{"formula": "Al5 Ir1", "sg": "Pmmm", "case": "(010) in-plane biaxial strain of +2.4%", "xc": "r2SCAN", "volume [Å³ per atom]": 15}
{"formula": "Ba1 F1 Ge1 Sc1", "sg": "P4/nmm", "xc": "SevenNet-0 (machine-learned potential)", "volume [Å³ per atom]": 25}
{"formula": "Cu3GeN", "sg": "Pm-3m", "xc": "PBEsol", "volume [Å³ per atom]": 12}
{"formula": "HfAlSe", "sg": "P4/nmm", "xc": "r2SCAN", "volume [Å³ per atom]": 19}
{"formula": "Br6 Cs1 V1", "sg": "C2/m", "xc": "r2SCAN", "volume [Å³ per atom]": 36}
{"formula": "Ge1 Mg4 O3 S2", "sg": "Cm", "xc": "r2SCAN", "volume [Å³ per atom]": 15}
{"formula": "zinc-blende beryllium oxide", "xc": "MS2", "volume [Å³ per atom]": 7, "lab value": "BeO (P63mc): volume = 6.90 Å³/atom (diffraction)"}
{"formula": "B7 N6 Sb1", "sg": "R3m", "xc": "r2SCAN", "volume [Å³ per atom]": 8}
{"formula": "As4 Li6 Lu1 Y1", "sg": "C2/m", "xc": "HISS", "volume [Å³ per atom]": 17}
{"formula": "Al1 As3 Ga2", "sg": "Pmm2", "xc": "r2SCAN", "volume [Å³ per atom]": 23}
{"formula": "Ca1 Ni1 Si2", "sg": "R3m", "xc": "SevenNet-0 (machine-learned potential)", "volume [Å³ per atom]": 18}
{"formula": "ordered Sn0.5Ge0.25Si0.25", "sg": "C2", "xc": "HISS", "volume [Å³ per atom]": 27}